DFT results

When C$_{18}$H$_{10}$I$_2$O$_2$S$_2$ in P2$_1$/c is calculated with TM, the theoretical electronic band gap is 1.26 eV. We ran PBEsol on Rb₂TaNbO₆ in Imm2, No. 44 (+1.12% [010]/[100] shear strain) and found that its theoretical electronic band gap is 2.07 eV. When FeGa2 in Fddd (on the lattice of FeAl2) is calculated with PBEsol (remark: doubtful: the gap is so narrow that the bands may be crossed or inverted), the theoretical electronic band gap is 0.02 eV. We ran r2SCAN+SOC on B2 CoGa in Pm-3m (at 15 GPa) and found that its theoretical electronic band gap is 0.00 eV. We ran r2SCAN on SnPb$_3$SeTe$_2$S in Pmm2 (Pmm2 ordering, 46% unlike pairs) (remark: doubtful: the cell's symmetry or starting geometry may have kept it from a lower structure) and found that its theoretical electronic band gap is 0.30 eV. We ran HISS on xenon in Im$\bar{3}$m (at a pressure of 0.5 GPa) and found that its theoretical electronic band gap is 7.87 eV. Experimentally, Xe (Fm-3m) at ambient pressure has a band gap of 9.33 eV (limit of the j=3/2 exciton series). We ran MS-PBEl on Au$_5$PtCoFe in Pmm2 and found that its theoretical electronic band gap is 0.00 eV. When TaLaSrBaO$_6$ in Cm (under uniaxial strain of +3% in the [001] direction) is calculated with HSE06, the theoretical electronic band gap is 5.12 eV. When AlGaSc$_2$N$_4$ in I$\bar{4}$ (under uniaxial strain of -3% in the [110] direction) is calculated with DSH, the theoretical electronic band gap is 4.60 eV. When scheelite-type barium tungstate in I4$_1$/a (biaxial ε$_∥$ = -2%, (100) plane) is calculated with r2SCAN, the theoretical electronic band gap is 5.07 eV. When C$_{14}$H$_{18}$Ag$_2$Cl$_4$N$_2$ in C2/m (biaxial ε$_∥$ = +3%, (001) plane) is calculated with HSE06+D3, the theoretical electronic band gap is 1.68 eV. We ran BEEF-vdW on ZnTi$_2$N MAX phase (biaxial ε$_∥$ = -1%, (0001) plane) and found that its theoretical electronic band gap is 0.00 eV. When NaHSe in Ama2 is calculated with rev-vdW-DF2, the theoretical electronic band gap is 2.21 eV. When B1 aluminum nitride (-3% [110] uniaxial strain, lateral dimensions fixed) is calculated with HSE12, the theoretical electronic band gap is 6.34 eV. As measured, unstrained AlN (adamantine, P63mc) has a band gap of 6.2 eV (300 K). When C6H16Al2Cl4N2 in P-1 is calculated with HSE06+D3(BJ), the theoretical electronic band gap is 6.99 eV. When Mg2AlSbN4 in Pmn21 is calculated with evGW@r2SCAN, the theoretical electronic band gap is 3.87 eV. We ran PBEsol+SOC on Lu3O8 in P-62m (on the lattice of U3O8) and found that its theoretical electronic band gap is 0.00 eV. When CuLi$_2$AsS$_4$ in Pc is calculated with r2SCAN, the theoretical electronic band gap is 1.53 eV. We ran GLLB-SC on MgLi$_2$Br$_4$ in Cmmm and found that its theoretical electronic band gap is 7.94 eV. When NaBiPb2O6 in P4mm is calculated with mBJ, the theoretical electronic band gap is 1.47 eV. We ran PBEsol on NiGdP$_2$ in P4/nmm and found that its theoretical electronic band gap is 0.00 eV. When Zn$_5$Hg$_3$S$_5$Se$_3$ in P3m1 is calculated with HSE06, the theoretical electronic band gap is 0.71 eV. When C$_{15}$H$_{10}$Se$_2$ in P$\bar{1}$ is calculated with r2SCAN-L, the theoretical electronic band gap is 1.04 eV. When SbSeO in I4/mmm is calculated with revM06, the theoretical electronic band gap is 1.94 eV.